K6U2Mo4O21 (P-1): calculated and measured properties

Volume
- calculated, r2SCAN meta-GGA: 18.28 Å³/atom
- calculated, r²SCAN+rVV10: 17.62 Å³/atom
- experiment: 18.02 Å³/atom (diffraction)